When the (110) surface plane of tetragonal ZnCo2Y3 in P4/mmm (t_film = 7.1 Å) is calculated with PBEsol+DMFT, the largest lasting moment of a d shell in the paramagnet is 0.296 μB, the largest instantaneous moment of a d shell is 1.473 μB and the mass enhancement of the quasiparticles is 1.248.
When Be(Pt) in moncheite (PtTe2) (sublattice concentration 1/9) is calculated with TASK, the density of states within about 0.4 eV of the Fermi level is 0.297 states/eV per atom.
When B(C) (next to 4 Hf and 2 Zr) in tetragonal Zr2HfC3 in I4/mmm (sublattice concentration 1/15) is calculated with GGA-PBEsol, the density of states within about 0.4 eV of the Fermi level is 0.187 states/eV per atom.
When Bi(Y) in cubic YB6 in Pm-3m (sublattice concentration 1/8) is calculated with r²SCAN, the substitution energy is 6.71 eV.
We ran r2SCAN50 on monoclinic BeCdMg4S3Te3 in Cm and found that its onset of strong absorption (10 per μm) is 6.256 eV, its reflectance at 589 nm is 11.73 %, its refractive index at 589 nm is 2.042, its extinction coefficient at 589 nm is 0.000, its refractive index at 193 nm is 2.880 and its extinction coefficient at 193 nm is 0.199.
When a neutral Mo vacancy (next to 1 S, 2 Se and 3 Te) in a sheet of Mo2SSeTe2 (36-atom cell) is calculated with DFT-LDA (remark: doubtful), the work function is 4.89 eV.
We ran M08-SO on As(P)[0] (site 3 of 5) in monoclinic In6P5As in Pm (24-atom simulation cell) and found that its calculated widest gap near the Fermi level is 2.529 eV and its calculated gap between filled and empty levels is 2.529 eV.
We ran r²SCAN on the (100) surface of Cs2RbI3 in Immm (10.6 Å film) and found that its electron affinity is 1.28 eV.
We ran r²SCAN on V(Ag)[0] (site 2 of 7) in orthorhombic BiAg14Au in Amm2 (32-atom supercell, referenced to the pure elements) and found that its defect formation energy is 0.91 eV.
When Sn(Cu) in tetragonal CuCaO2 in P4/mmm (sublattice concentration 1/8) is calculated with r2SCAN+rVV10 (remark: doubtful), the substitution energy is -0.26 eV.
When a thin (100)-oriented layer of NiFeCaAs2 (~8 Å thick, outermost As replaced by Bi) is calculated with r²SCAN, the net moment is 0.57 μB/atom.
We ran HSE on V(Li)[0] in orthorhombic ordered Na0.75Li0.25I in Cmmm (32-atom supercell, referenced to the pure elements) (remark: doubtful: it includes the strain energy of another functional's geometry) and found that its defect formation energy is 4.02 eV.
We ran r²SCAN on TiTa2NbMo4 in R-3m and found that its energy of formation is -0.14 eV/atom.
When the (010) surface plane of orthorhombic ordered Sn0.5Si0.5O2 in Cmmm (t_film = 6.4 Å) is calculated with r²SCAN, the electron affinity is 5.54 eV.
We ran GGA-PBEsol on Pb substituting for Ir in Ti3IrO in Cmcm (1 in 6) and found that its density of states within about 0.4 eV of the Fermi level is 0.737 states/eV per atom.
We ran HISS+SOC on orthorhombic VPbO3Cl in Pnma and found that its calculated smallest direct gap is 3.867 eV. In experiments on it, the band gap is 2.25 eV (powder, diffuse reflectance).
When Rh(Sc)[0] in tetragonal RhScLaSi2 in I-4m2 (25-atom supercell, referenced to the pure elements) is calculated with HSE (remark: doubtful: it includes the strain energy of another functional's geometry), the defect formation energy is -0.72 eV.
We ran GGA-PBEsol on hexagonal AuTi4N3 in P6_3/mmc and found that its density of states within about 0.4 eV of the Fermi level is 0.445 states/eV per atom.
We ran DFT-LDA on orthorhombic InLa3Ge in Fmmm and found that its density of states within about 0.2 eV of the Fermi level is 0.838 states/eV per atom.
When Sn(C) in orthorhombic Si2CN4 in Aea2 (sublattice concentration 1/4) is calculated with PET-OMAD-S (machine-learned potential), the substitution energy is 3.80 eV.
When Cl(Se) (next to 3 Zr) in trigonal PtZrSe2Te2 in P3m1 (sublattice concentration 1/8) is calculated with rVV10, the density of states within about 0.4 eV of the Fermi level is 0.341 states/eV per atom.
When Ni12AlAs3 in P4/mmm is calculated with MACE-MPA-0 (machine-learned potential), the elastic constant C44 is 79.33 GPa and the Poisson's ratio (Hill average) is 0.333.
When I(Br)[0] in orthorhombic ordered AuBr0.5I0.5 in Cmme (32-atom simulation cell) is calculated with DD-r2SCANH, the calculated widest gap near the Fermi level is 2.637 eV and the calculated gap between filled and empty levels is 2.637 eV.
When the (10-11) surface of PtCu6 in R-3m (6.9 Å film) is calculated with HSE, the calculated band gap is 0.00 eV.
We ran HSE on a thin (001)-oriented layer of CrW (film thickness ~12 Å) and found that its density of states within about 0.2 eV of the Fermi level is 0.665 states/eV per atom.
When the (110) surface plane of tetragonal Ni3Co2 in I4/mmm (t_film = 6.9 Å) is calculated with HSE (remark: doubtful: it includes the strain energy of another functional's geometry), the surface energy is 1.54 J/m2.
We ran PET-OMAD-S (machine-learned potential) on TiAl2 in P63/mmc and found that its volume is 15.6 Å³/atom. Measurements on TiAl2 (Cmmm) find a volume of 16.09 Å³/atom (diffraction).
We ran PET-OMat-S (machine-learned potential) on K6AsBi in P-6m2 and found that its elastic constant C44 is 4.34 GPa, its Poisson's ratio (Hill average) is 0.291, its longitudinal speed of sound in a polycrystal is 2.667 km/s, its transverse speed of sound in a polycrystal is 1.447 km/s and its elastic Debye temperature is 137.3 K.
We ran GGA-PBEsol on ullmannite-type IrSbSe in P2_13 and found that its volume is 19.7 Å³/atom.
When Co4PdNi in Amm2 is calculated with r²SCAN, the energy of formation is 0.04 eV/atom.
We ran GGA-PBEsol on Vac(V)[0] in tetragonal WV2HfO10 in P4 (28-atom supercell, referenced to the pure elements) and found that its defect formation energy is 11.46 eV.
When the (001) surface plane of cubic AlAg in Fd-3m (t_film = 10.0 Å) is calculated with EAM (force field), the surface energy is 1.01 J/m2.